Computed values

WMoSe2Te2 (space group P-6m2), biaxial ε∥ = +1.2%, (0001) plane / rev-vdW-DF2 / calculated VBM–CBM gap: 0.33 eV
ZnSnO2 (space group P4mm) / HSE06@PBE / calculated VBM–CBM gap: 2.29 eV
cubic perovskite BiAlO3 (space group Pm-3m), at 8 GPa / r2SCAN+D3(BJ) / calculated VBM–CBM gap: 2.26 eV
LiLuO2 (space group R-3m) / mBJ / calculated VBM–CBM gap: 5.77 eV
GaAlAsSb (space group P3m1) / mBJ / calculated VBM–CBM gap: 0.95 eV
TiPO4 (space group Cmcm) / PBEsol / calculated VBM–CBM gap: 0.00 eV
In2Ge2O5 (space group P-3m1) / HSEsol / calculated VBM–CBM gap: 1.01 eV
AlGaO3 (space group R-3), biaxial ε∥ = -1.5%, (0001) plane / HSE06@PBE / calculated VBM–CBM gap: 6.15 eV [expt.: AlGaO3 (alloy, R-3c): band gap 6.45 eV (film, XPS energy-loss onset)]
GaAl2P3 (space group Imm2), on the lattice of GaAl2As3 / HSE06@PBE / calculated VBM–CBM gap: 2.29 eV
spinel CdCr2Se4 (space group Fd-3m) / HSEsol / calculated VBM–CBM gap: 1.24 eV [expt.: band gap 1.16 eV (20 K)]
ZnSnN2 (space group R3m) / RPBE+U / calculated VBM–CBM gap: 0.00 eV
W4S3O5, 2D form / r2SCAN / calculated VBM–CBM gap: 1.46 eV